Be4O7Te (F-43m, #216); GGA-PBE; mean high-frequency relative permittivity 3.388; directionally averaged long-wavelength refractive index 1.841; extraordinary minus ordinary refractive index 0.000
aluminum phosphate (I-4, #82), +2% biaxial strain parallel to (001), zero out-of-plane strain; r²SCAN+D4; mean high-frequency relative permittivity 2.053; directionally averaged long-wavelength refractive index 1.433; extraordinary minus ordinary refractive index 0.000; vs experimental value: unstrained AlPO4 (P3221): electronic permittivity = 2.35 (along c, optical value quoted from Weber's handbook); unstrained AlPO4 (berlinite, hexagonal, P3121): refractive index = 1.529 (at 589 nm)
CaN2RbSc (P-4m2, #115); GGA-PBE (remark: doubtful); mean high-frequency relative permittivity 5.362; directionally averaged long-wavelength refractive index 2.316
AlInN2 (P3m1, #156), uniaxial [0001] strain of -1.5%; GGA-PBEsol (remark: doubtful); mean high-frequency relative permittivity 6.258
rock-salt potassium chloride (Fm-3m, #225); GGA-PBEsol; mean high-frequency relative permittivity 2.385; directionally averaged long-wavelength refractive index 1.544; extraordinary minus ordinary refractive index 0.000; vs experimental value: electronic permittivity = 2.2 (rock salt), refractive index = 1.49 (at 1064 nm)
Al4As3P (Amm2, #38); GGA-PBEsol (remark: doubtful); mean high-frequency relative permittivity 9.237
BaBr2 (Fm-3m), on the lattice of BaCl2; GGA-PBEsol; mean high-frequency relative permittivity 3.793; directionally averaged long-wavelength refractive index 1.948; extraordinary minus ordinary refractive index 0.000; vs experimental value: unstrained BaBr2 (Pnma): refractive index = 1.75 (single value)
double perovskite cesium sodium indium chloride, (001) plane strained biaxially by -1.6%; GGA-PBEsol; mean high-frequency relative permittivity 3.012; directionally averaged long-wavelength refractive index 1.735; extraordinary minus ordinary refractive index 0.002
SrCaNCl (R3m); PBE+D3; mean high-frequency relative permittivity 4.670
α-lithium nitride, +3% biaxial strain parallel to (10-10), zero out-of-plane strain; GGA-PBE (remark: doubtful); mean high-frequency relative permittivity 5.950
S4SnTl4 (P-43m, #215); GGA-PBEsol (remark: doubtful); mean high-frequency relative permittivity 10.68; directionally averaged long-wavelength refractive index 3.268
InN3ScY (P3m1, #156), +3% biaxial strain parallel to (0001), zero out-of-plane strain; r²SCAN; mean high-frequency relative permittivity 8.569
hafnium titanate (I-4m2, #119); GGA-PBE; mean high-frequency relative permittivity 5.387
zinc telluride (F-43m, #216), +2% biaxial strain parallel to (111), zero out-of-plane strain; GGA-PBE (remark: doubtful); mean high-frequency relative permittivity 9.435; vs experimental value: unstrained ZnTe (cubic, F-43m): electronic permittivity = 7.3 (300 K)
aluminum nitride (Fm-3m, #225), pressure: 3 GPa; GGA-PBE; mean high-frequency relative permittivity 5.154; vs experimental value: AlN (P63mc) at ambient pressure: electronic permittivity = 4.6
BiScSe2Te (R3m, #160); PBE+D3(BJ) (remark: doubtful); mean high-frequency relative permittivity 16.75; directionally averaged long-wavelength refractive index 4.092
O3-sodium cobalt oxide (R-3m, #166), pressure: 10 GPa; GGA-PBE (remark: doubtful); mean high-frequency relative permittivity 7.558; directionally averaged long-wavelength refractive index 2.749
hexagonal zinc selenide; GGA-PBE (remark: doubtful); mean high-frequency relative permittivity 7.183; directionally averaged long-wavelength refractive index 2.680; vs experimental value: ZnSe (cubic, F-43m): electronic permittivity = 5.9, refractive index = 2.6 (single crystal, at 633 nm)
wurtzite AlSb (P63mc); PBE+D2 (remark: doubtful); mean high-frequency relative permittivity 11.47; vs experimental value: AlSb (zincblende, F-43m): electronic permittivity = 10.24 (from refractive index)
B1 lithium hydride; LDA; mean high-frequency relative permittivity 4.864; directionally averaged long-wavelength refractive index 2.205; extraordinary minus ordinary refractive index 0.000; vs experimental value: electronic permittivity = 3.61, refractive index = 1.9 (prism indices at 436-589 nm extrapolated to infinite wavelength)
zinc-blende magnesium selenide; GGA-PBEsol; mean high-frequency relative permittivity 4.730; directionally averaged long-wavelength refractive index 2.175; extraordinary minus ordinary refractive index 0.000; vs experimental value: MgSe (phase not stated): refractive index = 2.42 (at 589 nm); MgSe (rock-salt, Fm-3m): electronic permittivity = 5.95
rock-salt BaS (Fm-3m); LDA; mean high-frequency relative permittivity 5.185; directionally averaged long-wavelength refractive index 2.277; extraordinary minus ordinary refractive index 0.000; vs experimental value: electronic permittivity = 4.5 (rock-salt), refractive index = 2.155 (at 589 nm)
anti-Ruddlesden-Popper Ca4OSb2 (I4/mmm, #139); GGA-PBE (remark: doubtful); mean high-frequency relative permittivity 9.818; directionally averaged long-wavelength refractive index 3.133
AlBNP (P-6m2), +4.5% shear strain between [1-100] and [11-20]; PBE+D3(BJ) (remark: doubtful); mean high-frequency relative permittivity 11.27
zinc-blende boron arsenide; LDA; mean high-frequency relative permittivity 9.672; directionally averaged long-wavelength refractive index 3.110; extraordinary minus ordinary refractive index 0.000; vs experimental value: refractive index = 3.29 (at 657 nm, Fabry-Perot interference)
Br2CsIPb (P4/mmm, #123), uniaxial [110] strain of -0.8%; GGA-PBEsol (remark: doubtful: the k-mesh, or the interpolation on it, may be too coarse); mean high-frequency relative permittivity 4.556; directionally averaged long-wavelength refractive index 2.134
cubic perovskite barium zirconate, (110) plane strained biaxially by +1%; GGA-PBEsol; mean high-frequency relative permittivity 4.946; directionally averaged long-wavelength refractive index 2.224; vs experimental value: unstrained BaZrO3 (Pm-3m): electronic permittivity = 4
BP (F-43m), on the lattice of BAs; GGA-PBE; mean high-frequency relative permittivity 9.440; directionally averaged long-wavelength refractive index 3.072; extraordinary minus ordinary refractive index 0.000; vs experimental value: unstrained BP (F-43m): electronic permittivity = 7.8 (300 K); unstrained BP (zincblende, F-43m): refractive index = 3.1 (300 K)
SSe3W2 (P3m1, #156), (0001) plane strained biaxially by +0.75%; PBE+D3(BJ) (remark: doubtful); mean high-frequency relative permittivity 12.84; directionally averaged long-wavelength refractive index 3.583
MgTe2Zn (P3m1, #156); GGA-PBEsol (remark: doubtful); mean high-frequency relative permittivity 7.210
CdMg2O4Zn (P3m1, #156), (11-20) plane strained biaxially by +3.6%; GGA-PBE (remark: doubtful); mean high-frequency relative permittivity 4.578; directionally averaged long-wavelength refractive index 2.140
tetragonal hafnium oxide; GGA-PBEsol; mean high-frequency relative permittivity 5.133; vs experimental value: HfO2 (phase not stated): electronic permittivity = 4 (from refractive index squared)